PET-OMat-S (machine-learned potential) run on W5Mo2N7 (space group P-6m2) finished: wavenumber of the lowest-lying optical phonon at the Brillouin zone centre (negative if imaginary) = 36.81 1/cm
r2SCAN run on ZrMoO2 (space group P-6, hexagonal) finished: N(E) within ~0.4 eV of E_F = 0.582 states/eV per atom
PET-MAD-S 1.6 (machine-learned potential) run on YGa2 (space group P6/mmm, hexagonal) finished: E_f = -0.78 eV atom⁻¹ [experimental value: formation enthalpy = -204 kJ/mol (give or take 0.024, by direct synthesis calorimetry)]
HSE06@PBE run on Pb3Zn3TeS2Se3 (space group P31m, trigonal) finished: theoretical band gap E_g = 1.45 eV
r2SCAN run on HfTi2TaSi8 (space group Pm, monoclinic), at 8 GPa finished: theoretical band gap E_g = 0.00 eV
rev-vdW-DF2 run on O3-NaScO2 (space group R-3m, rhombohedral), +4.5% biaxial strain in the (0001) plane finished: total energy per atom referenced to zero strain = 43.44 meV atom⁻¹, ⟨σ_∥⟩ (tension positive) = 12.32 GPa
revPBE run on TaNbW2 (space group C2/m), C2/m order with 67% unlike pairs finished: N(E) within ~0.4 eV of E_F = 0.699 states/eV per atom
PBE run on Sr2Fe2OS2F2 (space group I4/mmm), +2% uniaxial strain along [100] (remark: doubtful) finished: spin polarization near E_F = -53.00 %
PBE0 run on NaNbO3 (space group R3m, rhombohedral) finished: theoretical band gap E_g = 4.64 eV [experimental value: NaNbO3 (Pbcm): band gap = 3.48 eV]
PBE run on In2AgCuCl8 (space group P-4, tetragonal) finished: E_f = -0.89 eV atom⁻¹
PBE run on 3C-SiC, +1% biaxial strain in the (001) plane finished: theoretical minimum vertical band gap = 4.540 eV [experimental value: unstrained SiC (cubic, F-43m): smallest direct gap = 6.0 eV (300 K)]
PBE run on vacancy-ordered double perovskite Rb2TeCl6 (space group Fm-3m), -3.6% biaxial strain in the (001) plane, other dimensions held finished: directionally averaged hole effective mass (harmonic mean) = 1.784 m0, total energy per atom referenced to zero strain = 7.978 meV atom⁻¹, ⟨σ_∥⟩ (tension positive) = -1.072 GPa
LDA run on hexagonal CsMgCl3 (space group P6_3/mmc, hexagonal), -1.5% biaxial strain in the (0001) plane finished: wavenumber of the lowest-lying optical phonon at the Brillouin zone centre (negative if imaginary) = 48.64 1/cm
PBE run on beta-Si3N4 (space group P63/m), +2% uniaxial strain along [1-100], other dimensions held finished: theoretical minimum vertical band gap = 4.462 eV [experimental value: unstrained Si3N4 (Fd-3m): band gap = 4.85 eV (powder, soft X-ray emission and absorption)]
PBE run on SrMgVO4 (space group I4mm, tetragonal), at 5 GPa finished: volume = 11.8 Å^3/atom
PBEsol run on GaAl2N3 (space group Immm, orthorhombic), +1.6% uniaxial strain along [100] finished: wavenumber of the lowest-lying optical phonon at the Brillouin zone centre (negative if imaginary) = 179.1 1/cm, average electronic part of the relative permittivity = 5.998, n_avg (long-wavelength limit, mean over directions) = 2.449 [experimental value: GaAl2N3 (alloy, P63mc): refractive index = 2.176 (film, in the basal plane, prism coupling at 632.8 nm)]
LDA run on Ti3PtGe4 (space group Pm, monoclinic) (remark: doubtful: it includes the strain energy of another functional's geometry) finished: E_f = -0.54 eV atom⁻¹
HSE06 run on ordered SnS0.5Se1.5 (space group P3m1, trigonal), at 3 GPa finished: theoretical band gap E_g = 0.87 eV
PBE run on ZnTa2O6 (space group P42/mnm) finished: directionally averaged hole effective mass (harmonic mean) = 1.984 m0
PBEsol run on CuNi3Sn2Bi (space group Cm, monoclinic) finished: volume = 16.8 Å^3/atom
MACE-MPA-0 (machine-learned potential) run on Sc3Ga2Al3N8 (space group Pm, monoclinic) finished: E_f = -1.25 eV atom⁻¹
PBEsol run on MnTe (space group P6_3/mmc, hexagonal), +1% biaxial strain in the (11-20) plane finished: avg. Fermi velocity v_F = 3.297 10⁵ m/s, maximum local spin moment = 3.623 Bohr magnetons, total energy per atom referenced to zero strain = 0.503 meV atom⁻¹, ⟨σ_∥⟩ (tension positive) = 0.762 GPa [experimental value: MnTe (P63/mmc): ordered moment = 4.62 μB (for Mn, at 2 K, by neutron diffraction, on a single crystal)]
PET-OMat-S (machine-learned potential) run on InGaP2 (space group P3m1), +1.8% shear strain between [1-100] and [11-20] finished: wavenumber of the lowest-lying optical phonon at the Brillouin zone centre (negative if imaginary) = 60.47 1/cm
PBEsol run on Mg3ZnSn2O8 (space group R-3m, rhombohedral) finished: average electron effective mass = 0.24 m0
PBE+U run on Mn2AlO5 (space group Cmcm, orthorhombic) finished: magnetic moment per atom = 0.88 Bohr magnetons per atom
PW91 run on Cs3KRb2Cl3Br3 (space group Cmm2, orthorhombic), +3.6% biaxial strain in the (010) plane, other dimensions held finished: theoretical band gap E_g = 3.88 eV
PET-MAD-S 1.6 (machine-learned potential) run on ordered Sc0.8Ga0.2N (space group C2/m, monoclinic) (remark: without LO-TO splitting) finished: highest optical phonon frequency at Γ = 632 1/cm
PBE run on NaCa2LaTi4O12 (space group P-42m), +0.8% biaxial strain in the (100) plane finished: theoretical minimum vertical band gap = 1.891 eV
SevenNet-0 (machine-learned potential) run on LuYO2F2 (space group R3m) finished: polycrystalline shear modulus in the Voigt-Reuss-Hill approximation = 62.93 GPa, aggregate Young's modulus Y (VRH) = 163.5 GPa, elastic constant C11 = 231.3 GPa, elastic constant C12 = 100.6 GPa, elastic constant C13 = 94.43 GPa, elastic constant C33 = 187.6 GPa
PBEsol run on HfVN2 (space group P4/mmm) (remark: not the ground state) finished: N(E) within ~0.2 eV of E_F = 0.739 states/eV per atom, avg. Fermi velocity v_F = 3.746 10⁵ m/s, spin polarization near E_F = 45.00 %, maximum local spin moment = 1.095 Bohr magnetons
rev-vdW-DF2 run on TiMo2WTe8 (space group Pmm2, orthorhombic), +1.5% biaxial strain in the (010) plane finished: largest W–ligand distance in the first coordination shell = 2.748 Å, strain along the (010) plane normal = -1.226 %
optB88-vdW run on FeCo6Pt7 (space group P4/mmm, tetragonal) finished: magnetic moment per atom = 1.18 Bohr magnetons per atom